InS₄SbTl₂ (#111) by LDA => maximum phonon frequency at Γ (simulation cell) 327.9 cm-1, relative energy vs. I4̄2m ordering 0.948 meV per atom
Fe₂ReSi (#225), same cell size and shape as MnFe₂Si by GGA-PBEsol => average nearest-neighbour interatomic distance 2.391 Å, average Re-site bond length (8 nearest neighbors) 2.391 Å
hafnium(IV) silicate (HfSiO₄) (#65) by optB88-vdW (remark: without LO-TO splitting) => highest phonon wavenumber at q = 0 (without LO–TO splitting) 860 cm-1; vs experiment: HfSiO4 (I41/amd): highest zone-centre phonon 1022 cm⁻¹ (powder, Raman spectroscopy)
2H-copper(I) gallium oxide (#194) by MACE-MPA-0 (machine-learned potential) (remark: without LO-TO splitting) => highest phonon wavenumber at q = 0 (without LO–TO splitting) 663 cm-1; vs experiment: CuGaO2 (rhombohedral delafossite, R-3m): highest zone-centre phonon 729 cm⁻¹ (Raman spectroscopy)
AlGaInP₃ (#156), -0.75% [11̄00] uniaxial strain by HSE06@PBE => calculated bandgap 1.7 eV
CdHgSe₂ (#115), -4.5% (001) biaxial strain by GGA-PBEsol => E_strained − E_unstrained 16.35 meV per atom, mean biaxial stress (tension positive) -2.055 GPa
rock-salt InN (Fm-3m) by GGA-PBEsol => cell parameter a 4.640 Å, ρ 8.564 g cm⁻³, average nearest-neighbour interatomic distance 2.320 Å, minimum distance from In to its nearest neighbors 2.320 Å, maximum first-shell bond length around indium 2.320 Å; vs experiment: InN (P63mc): density 6.88 g/cm³
Co3Ni2Si10 (C2/m), +6.75% shear strain between [100] and [010] by GFN1-xTB (tight binding) => E_strained − E_unstrained 4.215 meV per atom, shearing stress 1.569 GPa
Ba₃O₉SnTi₂ (#65), -2.4% [100] uniaxial strain by r2SCAN+D3(BJ)-ATM => average volume per atom 13 Å³/atom
As₂GaIn (#156) by r2SCAN+rVV10 (remark: doubtful: the gap is so narrow that the bands may be crossed or inverted) => calculated direct band gap 0.063 eV; vs experiment: Ga0.5In0.5As (alloy, F-43m): band gap 0.81 eV
S₃Sb₄Se₃ (#6), +0.5% [010] uniaxial strain by PBE+D3(BJ) => average volume per atom 25 Å³/atom
Hf₂KLaO₆ (#38), under 2 GPa by SevenNet-l3i5 (machine-learned potential) => average volume per atom 14 Å³/atom